DFT results

Crystal  Symmetry  Case  Theory  Calculated band gap [eV]  measured
gamma-InSe  R3m  -1% uniaxial strain along [0001]  HSE06@PBE  0.77  unstrained InSe (γ, R3m): band gap = 1.25 eV (single crystal, 298 K, PL peak energy, exfoliated multilayer flake about 20 nm thick, photoluminescence)
InOF (indium oxyfluoride)  Fddd  (010) biaxial strain, ε = +1.5%  HSE06@PBE  2.69  -
hexagonal cadmium telluride  -  -  PBE0  2.15  CdTe (P63mc): band gap = 1.47 eV (film, UV-Vis absorption)
HfSi2GeO8  P-1  -  LDA  2.68  -
A15 Nb3Pt  Pm-3n  -3% biaxial strain in the (111) plane  PBEsol  0.00  unstrained Nb3Pt (A15, Pm-3n): band gap = 0 eV (a metal, no gap)
NaSrP  P-62m  -  HSE06@PBE  1.99  -
LaBC  I4mm  -  PBEsol  0.00  -
ordered InP0.25Sb0.75  P3m1  (0001) biaxial strain, ε = -1.6%  LDA  0.00  -
SnMgO2  P4mm  -  HSE06@PBE  2.29  -
CdHgS2  P-4m2  -2.25% biaxial strain in the (001) plane, other dimensions held  HSE06  1.00  -
Mg2ZnN2  I4/mmm  -  LDA  0.39  -
T′-phase neodymium cuprate  -  (001) plane strained biaxially by -3%, remaining dimensions unchanged  PBE  0.00  -